Simulation summary

r2SCAN run on GeSnO4 (space group P21) finished: calculated minimum direct band gap = 2.898 eV
r2SCAN run on CdS5Zn4 (space group I-4m2, No. 119), at the lattice parameters of CdZn4Se5 finished: calculated minimum direct band gap = 1.633 eV; vs lab value: CdS5Zn4 (alloy, F-43m): band gap 3.25 eV (film, 190 nm, optical absorption)
LAK run on HfGeO4 (space group P21/c) finished: calculated minimum direct band gap = 3.249 eV
PBEsol run on GaN2Sc (space group R-3m, No. 166), under uniaxial strain of +1.5% in the [0001] direction, other dimensions fixed finished: calculated minimum direct band gap = 2.527 eV
HSE06@PBE run on AsNa6PSe8 (space group P-4, No. 81), biaxial ε∥ = -0.75%, (001) plane finished: calculated minimum direct band gap = 1.490 eV
HSE06@PBE run on hafnium silicate (HfSiO4) (space group Fmmm, No. 69) finished: calculated minimum direct band gap = 5.939 eV
PBE0@PBE run on niobium oxide diiodide (NbOI2) (space group C2, No. 5), -3% axial strain in the [001] direction finished: calculated minimum direct band gap = 2.469 eV
PBE run on O9Pb3Ti2Zr (space group Pmm2, No. 25), biaxial ε∥ = +0.8%, (001) plane finished: calculated minimum direct band gap = 2.393 eV
optB88-vdW run on Mo3Te8W (space group P-6m2, No. 187) finished: calculated minimum direct band gap = 0.834 eV
PBEsol+SOC run on indium antimonide-I, biaxial ε∥ = +1.5%, (001) plane (remark: doubtful: the gap is so narrow that the bands may be crossed or inverted) finished: calculated minimum direct band gap = 0.059 eV; vs lab value: unstrained InSb (sphalerite, F-43m): band gap 0.18 eV (at Γ)
GW (G₀W₀@PBEsol) run on cubic BTO finished: calculated minimum direct band gap = 3.307 eV; vs lab value: band gap 3.41 eV (thermal gap from high-temperature equilibrium conductivity (above 600 C), conductivity minimum vs PO2)
HSE06 run on C2GaTa (space group P63mc, No. 186) finished: calculated minimum direct band gap = 1.945 eV
HSE06@PBE run on F3O4PSn3 (space group R3, No. 146), biaxial ε∥ = +1%, (0001) plane finished: calculated minimum direct band gap = 5.051 eV; vs lab value: unstrained F3O4PSn3 (R3): band gap 4.31 eV (powder, 295 K, diffuse reflectance)
PBEsol run on SnSiO4 (space group P-421m) finished: calculated minimum direct band gap = 1.955 eV
PBE run on LaYSc2O6 (space group P4/mmm), on the lattice of LaYTi2O6 finished: calculated minimum direct band gap = 2.496 eV
GW (G₀W₀@PBE) run on barium hafnium sulfide (BaHfS3) (space group P4mm, No. 99) finished: calculated minimum direct band gap = 1.804 eV